Computed values

As measured, SiC (F-43m) has a volume of 10.35 Å³/atom (diffraction). Within non-SCC DFTB (tight binding), 3C-silicon carbide is found to have a volume per atom of 11 A^3/atom.

Mg3GaN (space group Pm-3m, No. 221) was studied in DFT-PBEsol, where its VRH Poisson's ratio equals 0.211, its longitudinal acoustic velocity (polycrystalline average) equals 6.691 km/s, its polycrystalline shear wave velocity equals 4.051 km/s and its Debye temperature from elastic wave velocities equals 535.0 K.